First-principles data

gahnite (Al₂O₄Zn) was studied in revPBE+D3, where its clamped-ion dielectric permittivity ε(∞) equals 3.43.
trirutile-type NiO₆Ta₂ (on the r2SCAN+D3 structure) was studied in HSE (remark: on the structure from r²SCAN+D3), where its clamped-ion dielectric permittivity ε(∞) equals 4.83.
B2 BrTl was studied in BLYP, where its clamped-ion dielectric permittivity ε(∞) equals 5.05. In experiments on it, the electronic permittivity is 5.4 (from n squared).
Within PBE+D3, gamma-CuI is found to have a clamped-ion dielectric permittivity ε(∞) of 6.47. Experimentally, it has an electronic permittivity of 4.84.
wurtzite CdSe (space group P63mc) was studied in HSE, where its clamped-ion dielectric permittivity ε(∞) equals 5.98. Experimentally, CdSe (P63mc) has an electronic permittivity of 6.1.
O₄WZn (space group P2/c, no. 13) was studied in HSE06+D3, where its clamped-ion dielectric permittivity ε(∞) equals 4.49.
Within PBE0, spinel CdIn₂S₄ is found to have a clamped-ion dielectric permittivity ε(∞) of 6.03. As measured, it has an electronic permittivity of 6.5.
Within HSE, α-B₃BiO₆ is found to have a clamped-ion dielectric permittivity ε(∞) of 3.08. Measurements on B3BiO6 (C2) find an electronic permittivity of 2.9 (monoclinic, single crystal, along b, 300 K, polarized IR reflectivity).
trirutile O₆Ta₂Zn was studied in HSE, where its clamped-ion dielectric permittivity ε(∞) equals 4.66.
Within revPBE+D3, BiClCu₃O₈Se₂ (space group Pmmn, no. 59) is found to have a clamped-ion dielectric permittivity ε(∞) of 6.56.
Within HSEsol, scheelite-type BaO₄W (space group I4₁/a, no. 88) is found to have a clamped-ion dielectric permittivity ε(∞) of 3.23.
rock-salt IRb (space group Fm-3m, no. 225) was studied in r2SCANh, where its clamped-ion dielectric permittivity ε(∞) equals 2.61. In the lab, it shows an electronic permittivity of 2.59.
Within r²SCAN, Na2W2O7 (space group Cmce) is found to have a clamped-ion dielectric permittivity ε(∞) of 3.09.
rock-salt CaS (space group Fm-3m) was studied in B3LYP, where its clamped-ion dielectric permittivity ε(∞) equals 4.35.
O₃ScSm (space group Pnma, no. 62) was studied in HSE, where its clamped-ion dielectric permittivity ε(∞) equals 4.19.
Within r2SCAN with independent particles and r2SCAN's gap, antifluorite Mg₂Si (on the r2SCAN structure) is found to have a clamped-ion dielectric permittivity ε(∞) of 13.4. As measured, it has an electronic permittivity of 13.3.